First-principles data

r2SCAN predicts that rhombohedral W4C3O2 in R-3m, No. 166 has a mean atomic volume of 11.0 Å3/atom.

r2SCAN predicts that KMo2O5 in P2/m has a mean atomic volume of 11.8 Å3/atom.

r2SCAN+U gives orthorhombic manganese difluoride (MnF2) in Pbca, No. 61 a mean atomic volume of 11.8 Å3/atom. As measured, MnF2 (P42/mnm) has a volume of 13.10 Å³/atom (diffraction).

r2SCAN predicts that monoclinic Fe2Al2Ge in C2/m, No. 12 has a mean atomic volume of 14.3 Å3/atom.

r2SCAN gives rhombohedral SrPt4P6 in R-3, No. 148 a mean atomic volume of 17.4 Å3/atom.

r2SCAN gives SbO(PO4) in C2/c a mean atomic volume of 12.5 Å3/atom. In experiments on it, the volume is 12.35 Å³/atom (diffraction).

HSEsol gives Mg2CdTe3 in Cc a mean atomic volume of 33.4 Å3/atom.

r2SCAN gives FeGeO3 in C2/m a mean atomic volume of 11.2 Å3/atom. In the lab, FeGeO3 (C2/c) shows a volume of 11.41 Å³/atom (diffraction).

r2SCAN predicts that rhombohedral Ba2ThTiO6 in R-3, No. 148 has a mean atomic volume of 15.4 Å3/atom.

r2SCAN predicts that monoclinic CaYFeNbO6 in P21, No. 4 has a mean atomic volume of 11.9 Å3/atom.

r2SCAN+rVV10 predicts that triclinic MgMo3S4 in P1, No. 1 has a mean atomic volume of 17.8 Å3/atom.

r2SCAN predicts that trigonal LiTa6Nb12C15S6 in P31m, No. 157 has a mean atomic volume of 13.0 Å3/atom.

rev-vdW-DF2 gives orthorhombic Y4O3I4 in Pmm2, No. 25 a mean atomic volume of 25.3 Å3/atom.

r2SCAN predicts that cubic PdPbBi in F-43m, No. 216 has a mean atomic volume of 26.0 Å3/atom.

HSE06 predicts that cubic iridium trifluoride (IrF3) in Pm-3m, No. 221 has a mean atomic volume of 16.0 Å3/atom. Experiment gives IrF3 (R-3c) a volume of 12.13 Å³/atom (diffraction).

r2SCAN+rVV10 predicts that monoclinic HfGe11S24 in P2, No. 3 has a mean atomic volume of 23.8 Å3/atom.

r2SCAN predicts that triclinic CaMg15Ge16AsN31 in P1, No. 1 has a mean atomic volume of 12.1 Å3/atom.

r2SCAN predicts that orthorhombic YScAl in Pnma, No. 62 (spin-unpolarized) has a mean atomic volume of 24.0 Å3/atom.

r2SCAN predicts that Pd2SbAs2P in Pca21 has a mean atomic volume of 19.2 Å3/atom.

r2SCAN predicts that rhombohedral MnFe3AuN4 in R3m, No. 160 has a mean atomic volume of 11.7 Å3/atom.

r2SCAN+rVV10 predicts that monoclinic LaLuSe3 in P21/m, No. 11 has a mean atomic volume of 26.8 Å3/atom.

r2SCAN gives tetragonal beryllium silicate (Be2SiO4) in I-42d, No. 122 a mean atomic volume of 8.1 Å3/atom. In the lab, Be2SiO4 (R-3) shows a volume of 8.85 Å³/atom (diffraction).

r2SCAN+rVV10 predicts that CuCo4Pd2Te12 in P-31m has a mean atomic volume of 22.3 Å3/atom.

PBEsol gives orthorhombic LaV3O9 in Pna21, No. 33 a mean atomic volume of 10.8 Å3/atom.

r2SCAN predicts that rhombohedral Y3O4F in R-3m, No. 166 has a mean atomic volume of 13.3 Å3/atom.

r2SCAN predicts that Tm2Pt in Pnma has a mean atomic volume of 23.5 Å3/atom.

r2SCAN gives rhombohedral AgOsO3 in R-3c, No. 167 a mean atomic volume of 11.3 Å3/atom.

r2SCAN predicts that trigonal PbMgTeO6 in P321, No. 150 has a mean atomic volume of 12.2 Å3/atom.

r2SCAN gives monoclinic Cu3Cr2IrO6 in C2/m, No. 12 a mean atomic volume of 11.2 Å3/atom.

r2SCANh predicts that ThGe in Fm-3m has a mean atomic volume of 28.2 Å3/atom. Experimentally, it has a volume of 27.72 Å³/atom (diffraction).

r2SCAN+rVV10 gives orthorhombic Sb2TeSe2 in Pnma, No. 62 a mean atomic volume of 29.3 Å3/atom. Measurements on Sb2TeSe2 (R3m) find a volume of 28.79 Å³/atom (diffraction).

r2SCAN+rVV10 predicts that orthorhombic RaZrS3 in Pnma, No. 62 has a mean atomic volume of 25.6 Å3/atom.